DFT results

HSE06 gives intermetallic SrMgAg2Zn2 (P-3m1) a compression modulus of 47 GPa.
MACE-MPA-0 (machine-learned potential) gives intermetallic PtAu2Zn (P4/mmm) a cell volume per atom of 16.4 Å^3/atom.
HSE06 gives cesium niobium bismuth oxide (Cs3Nb2BiO9) (P-3m1) a theoretical minimum direct energy gap of 1.728 eV.
HSE06 predicts that Ca2LaNbO6 (R3) (+2% biaxial strain in the (0001) plane) has a theoretical band-gap energy of 5.27 eV.
r²SCAN gives Ir2RhAl3 (Cmmm) (+1% biaxial strain in the (001) plane) a theoretical band-gap energy of 0.00 eV.
Stillinger-Weber (force field) predicts that CdZnHg2STe3 (Amm2) (ε_biax = -0.8% in the (001) plane) has a cell volume per atom of 29.8 Å^3/atom.
PET-MAD-S 1.6 (machine-learned potential) predicts that sodium zirconium fluoride (Na2ZrF6) (P-31m) has a cell volume per atom of 13.8 Å^3/atom. Experimentally, Na2ZrF6 (P21/c) has a volume of 13.34 Å³/atom (diffraction).
G0W0+BSE predicts that CaSiN2 (I-42d) has a binding energy of the first direct exciton of 0.523 eV, a lowest bright exciton energy of 5.819 eV and a n at 589 nm including e–h interaction of 2.191.
r²SCAN predicts that ordered In0.6Al0.4P (Imm2) (remark: without LO-TO splitting) has a highest-frequency Γ mode without LO–TO splitting of 426 cm-1.
r²SCAN gives beryllium cadmium sulfide (Be4CdS5) (I-4m2) a cell volume per atom of 16.3 Å^3/atom.
PBEsol predicts that tungsten titanium carbide (W4TiC5) (P-6m2) has an elastic stiffness coefficient c33 of 873.3 GPa, an elastic stiffness coefficient c44 of 180.2 GPa, a ν_VRH of 0.252, an isotropic aggregate VP of 6.917 km/s, a polycrystalline transverse sound velocity of 3.982 km/s and a Debye temperature from elastic wave velocities of 604.8 K.
PBEsol gives rubidium oxide (RbO) (Cmce) an orientationally averaged electronic relative permittivity εr,∞ of 2.837 and an isotropically averaged refractive index n(λ → ∞) of 1.684.